Computed values

Q: What does r2SCAN meta-GGA give for TaAlCa2O6 (space group I4/m) (remark: has imaginary modes)?
A: The optical permittivity ε_opt is 4.01, the optical refractive index is 2.00, the linear birefringence is 0.029, the sub-bandgap reflectance is 0.111, the electronic polarizability volume is 13.3 Å³ per formula unit and the highest infrared-active longitudinal optical mode frequency is 827 1/cm.

Q: What does r2SCAN meta-GGA give for ZrS (zirconium monosulfide) (space group P4/nmm) (calculated at 300 K)?
A: The third-order force as a percentage of the second-order force for classical thermal displacements is 19, the percentage contribution of four-phonon processes to the scattering of heat-carrying phonons is 27 and the tunnelling contribution as a percentage of thermal conductivity is 2.

Task: estimate the r2SCAN meta-GGA result for Ba7Pd(BO3)6 (space group R-3).
Answer: average on-site force constant of Ba 106 N/m, average on-site force constant of Pd 503 N/m, average on-site force constant of B 584 N/m and average on-site force constant of O 284 N/m

Task: estimate the HSE06 with spin–orbit coupling result for holes in MgBaSi (space group P4/nmm).
Answer: thermopower S with 1e+18 carriers/cm³ at 600 K 23 μV K⁻¹, thermopower S with 1e+19 carriers/cm³ at 600 K 24 μV K⁻¹, thermopower S with 1e+20 carriers/cm³ at 600 K 32 μV K⁻¹ and thermopower S with 1e+21 carriers/cm³ at 600 K 36 μV K⁻¹

Task: estimate the HSE06 with spin–orbit coupling result for Sc4GeTe4 (space group C2/m).
Answer: σ3/τ (undoped, 300 K) 24 ×10¹⁸ per Ω m s, σ3/τ (undoped, 600 K) 26 ×10¹⁸ per Ω m s and σ3/τ (undoped, 900 K) 29 ×10¹⁸ per Ω m s

Q: What does r2SCAN meta-GGA give for Mg6GeO8 (space group Fm-3m)?
A: The mean atomic volume is 10 Å³/atom.

Q: What does r2SCAN meta-GGA give for Ag2Mg3F8 (space group C2/m)?
A: The average on-site force constant of Ag is 59 N/m, the average on-site force constant of Mg is 201 N/m and the average on-site force constant of F is 109 N/m.

Task: estimate the HSE06 hybrid DFT result for the Ge 3d5/2 core level of Ti8GeSi7 (space group P-1).
Answer: core-level binding energy referenced to the Fermi level 28.87 eV

Task: estimate the r2SCAN+U result for Ba2CoAs2O8 (space group P-1).
Answer: average on-site force constant of Ba 89 N/m, average on-site force constant of Co 186 N/m, average on-site force constant of As 787 N/m and average on-site force constant of O 238 N/m

When Sr3(PO4)2 (R-3m) is measured, the highest zone-centre phonon is 1071 cm⁻¹ (powder, Raman).
Task: estimate the r2SCAN meta-GGA result for palmierite-type tristrontium phosphate (remark: without LO-TO splitting).
Answer: top zone-centre optical mode 1071 1/cm

Task: estimate the HSE06 hybrid DFT result for electrons in Dy2O2(SO4) (dysprosium oxysulfate) (space group C2/c).
Answer: thermopower S with 1e+18 carriers/cm³ at 900 K -660 μV K⁻¹, thermopower S with 1e+19 carriers/cm³ at 900 K -462 μV K⁻¹, thermopower S with 1e+20 carriers/cm³ at 900 K -268 μV K⁻¹ and thermopower S with 1e+21 carriers/cm³ at 900 K -97 μV K⁻¹

Task: estimate the r2SCAN with spin–orbit coupling result for holes in C7H5KOS (space group C2/c) (remark: The holes are so heavy that they may hop rather than move in bands, which the calculation assumes).
Answer: thermopower S with 1e+18 carriers/cm³ at 900 K 812 μV K⁻¹, thermopower S with 1e+19 carriers/cm³ at 900 K 614 μV K⁻¹, thermopower S with 1e+20 carriers/cm³ at 900 K 415 μV K⁻¹ and thermopower S with 1e+21 carriers/cm³ at 900 K 215 μV K⁻¹

Task: estimate the r2SCAN meta-GGA result for niobium indium carbide MAX phase.
Answer: root mean square electron velocity on the Fermi surface 0.50 ×10⁶ m/s, logarithmic average phonon frequency ω_log 24 meV, root-mean-square phonon energy ħω_2 weighted by electron–phonon coupling 33 meV, EPC constant λ × second moment of the phonon energy ⟨ω²⟩ 430 meV², phonon energy at which the cumulative electron-phonon coupling λ(ω) reaches half its total 22 meV and highest phonon energy ħω_max 77 meV

Q: What does r2SCAN+rVV10 give for C6H16Cl2N2 (space group P21/c)?
A: The frequency of the highest phonon mode is 3131 1/cm, the average phonon frequency is 1318 1/cm, the Debye temperature θD from the average phonon frequency is 2528 K, the largest frequency gap in the phonon band structure is 1339 1/cm, the vibrational energy at 0 K is 245.1 meV atom⁻¹ and the specific heat at constant volume at 298 K is 1.10 J/g·K.

Task: estimate the r2SCAN meta-GGA result for La2W3O12 (lanthanum(III) tungstate) (space group C2/c) (calculated at 300 K).
Answer: third-order force as a percentage of the second-order force for classical thermal displacements 14, percentage contribution of four-phonon processes to the scattering of heat-carrying phonons 10 and tunnelling contribution as a percentage of thermal conductivity 21

Q: What does r2SCAN with spin–orbit coupling give for electrons in Cu2ZrP2 (space group P-3m1) (remark: The undoped crystal's own electrons and holes change the coefficient by 10 μV/K or more up to 10²¹ per cm³ at 300 K, up to 10²¹ at 600 K and up to 10²¹ at 900 K, and the second set's often at heavier doping and lower temperature too. Those values hang on the overlap, and on giving electrons and holes the same relaxation time. r2SCAN can close a real gap. HSE06 gives these bands no gap)?
A: The thermopower S with 1e+18 carriers/cm³ at 900 K is -3 μV K⁻¹, the thermopower S with 1e+19 carriers/cm³ at 900 K is -3 μV K⁻¹, the thermopower S with 1e+20 carriers/cm³ at 900 K is -4 μV K⁻¹ and the thermopower S with 1e+21 carriers/cm³ at 900 K is -12 μV K⁻¹.